Simulation summary

DFT-PBE gives Nb2Ta2HfN5 in I4mm (+1.5% (001) biaxial strain) an average volume per atom of 11.3 Å³ per atom.

When SiO2 (P213) is measured, the volume is 15.29 Å³/atom (diffraction). DFT-PBE predicts that SiO2 in P213 has an average volume per atom of 15.8 Å³ per atom.

MACE-MPA-0 (machine-learned potential) gives Cu4BN2Cl in P4/mmm an average volume per atom of 12.6 Å³ per atom.

When TiO2 (P42/mnm) is measured, the volume is 10.40 Å³/atom (diffraction). r2SCAN+rVV10 predicts that TiO2 in P42/nmc has an average volume per atom of 9.7 Å³ per atom.

DFT-PBEsol predicts that Al3GaAsSb3 in Cm (-2% (100) biaxial strain) has an average volume per atom of 26.7 Å³ per atom.

In experiments on GeZr3O8 (I-42m), the volume is 10.91 Å³/atom (diffraction). MACE-MPA-0 (machine-learned potential) gives GeZr3O8 in P-4m2 an average volume per atom of 11.5 Å³ per atom.

MEAM (force field) gives Ni2Fe2Mn in I4mm (uniaxial strain ε = -1% along [001]) an average volume per atom of 11.6 Å³ per atom.

MACE-MPA-0 (machine-learned potential) predicts that MoHfCN in P3m1 (-1.2% (0001) biaxial strain) has an average volume per atom of 11.3 Å³ per atom.

DFT-PBEsol predicts that PtRu in P-6m2 (-1.5% (11-20) biaxial strain) has an average volume per atom of 14.0 Å³ per atom.

Measurements on unstrained Li2CrF6 (P21/c) find a volume of 10.38 Å³/atom (diffraction). PET-OMat-S (machine-learned potential) predicts that Li2CrF6 in P42/mnm (+0.5% uniaxial strain along [001]) has an average volume per atom of 10.9 Å³ per atom.

rev-vdW-DF2 gives Hf4CN3 in Pm-3m (+1% biaxial strain in the (001) plane) an average volume per atom of 11.9 Å³ per atom.

When unstrained Pd (Fm-3m) is measured, the volume is 14.75 Å³/atom (diffraction). GFN1-xTB (tight binding) predicts that face-centered cubic palladium (uniaxial strain ε = +0.5% along [111]) has an average volume per atom of 15.9 Å³ per atom.

Stillinger-Weber (force field) predicts that Zn3Hg2S4Se in R3m has an average volume per atom of 22.3 Å³ per atom.

In the lab, In (I4/mmm) shows a volume of 25.49 Å³/atom (diffraction). SevenNet-l3i5 (machine-learned potential) gives In in R-3m (remark: doubtful: it relaxed to a cell whose proportions differ from the given one's by over 8%) an average volume per atom of 27.7 Å³ per atom.

DFT-PBE gives GaInNSb in Pmm2 an average volume per atom of 21.8 Å³ per atom.

Experiment gives unstrained Nb2O5 (C2/c) a volume of 11.91 Å³/atom (diffraction). DFT-PBEsol predicts that Nb2O5 (niobium pentoxide) in Pmm2 (+1% (010) biaxial strain) has an average volume per atom of 12.5 Å³ per atom.

PET-OMAD-S (machine-learned potential) predicts that ReCaBa2S6 in I4/m has an average volume per atom of 23.9 Å³ per atom.

In the lab, GeO2 (P42/mnm) shows a volume of 9.22 Å³/atom (diffraction). AM05 gives GeO2 (germanium dioxide) in I41/amd an average volume per atom of 10.6 Å³ per atom.

In experiments on CdTe (F-43m), the volume is 34.01 Å³/atom (diffraction). SevenNet-0 (machine-learned potential) gives CdTe in P6422 an average volume per atom of 32.5 Å³ per atom.

PET-OMat-S (machine-learned potential) gives Zr2CaBaO6 in P4/mmm (pressure: 12 GPa) an average volume per atom of 13.7 Å³ per atom.

AM05 predicts that Ru2BaSrO6 in Fm-3m (pressure: 4 GPa) (remark: doubtful) has an average volume per atom of 12.1 Å³ per atom.

SevenNet-l3i5 (machine-learned potential) gives MnCaTe2 in C2/m (uniaxial strain ε = -1.5% along [010]) an average volume per atom of 28.8 Å³ per atom.

GFN1-xTB (tight binding) gives Sn2Si3CGe4 in Imm2 an average volume per atom of 21.7 Å³ per atom.

MACE-MPA-0 (machine-learned potential) predicts that Zr3HfS8 in Cmmm (remark: doubtful: it relaxed to a cell whose proportions differ from the given one's by over 8%) has an average volume per atom of 20.4 Å³ per atom.

vdW-DF-C09 gives RuPdNiSi6 in P3m1 an average volume per atom of 14.8 Å³ per atom.

GFN1-xTB (tight binding) predicts that IrRu6 in P-3m1 (+0.8% (10-10) biaxial strain) has an average volume per atom of 14.4 Å³ per atom.

PET-OMAD-S (machine-learned potential) predicts that Ta3WC2N2 in Cm has an average volume per atom of 10.7 Å³ per atom.

EAM (force field) gives Al5CoW2 in P4/mmm an average volume per atom of 16.1 Å³ per atom.

DFT-PBE gives NbTi2ZrSi8 in Pm (uniaxial strain ε = +1% along [100]) an average volume per atom of 15.2 Å³ per atom.

DFT-PBEsol predicts that Sn6Cu5Co in P-3m1 has an average volume per atom of 17.9 Å³ per atom.

DFT-PBE predicts that Al3Ge in P63/mmc has an average volume per atom of 17.3 Å³ per atom.

PBE+D3(BJ) predicts that Mo2S3Te in P-6m2 (+1% (0001) biaxial strain) has an average volume per atom of 19.1 Å³ per atom.